Benchmark for BCl (P42/nmc)

Highest zone-center phonon (calculated without LO-TO splitting). Calculations give 1374 cm⁻¹ with r²SCAN+D3(BJ), 1338 cm⁻¹ with rVV10, 1390 cm⁻¹ with HSE06+D3, 1379 cm⁻¹ with LDA and 1367 cm⁻¹ with PET-OMat-S+D3(BJ) (machine-learned potential). In the lab it is 1302 cm⁻¹ (Raman and infrared spectroscopy).

Volume. Calculations give 20.92 Å³/atom with rVV10, 19.29 Å³/atom with LDA, 23.91 Å³/atom with HSE06+D3, 21.93 Å³/atom with PET-OMat-S+D3(BJ) (machine-learned potential) and 21.53 Å³/atom with r²SCAN+D3(BJ). Measurements give 22.29 Å³/atom (diffraction).

Density. Calculations give 1.607 g/cm³ with HSE06+D3. Measurements give 1.724 g/cm³ (single crystal, X-ray density, single-crystal X-ray diffraction).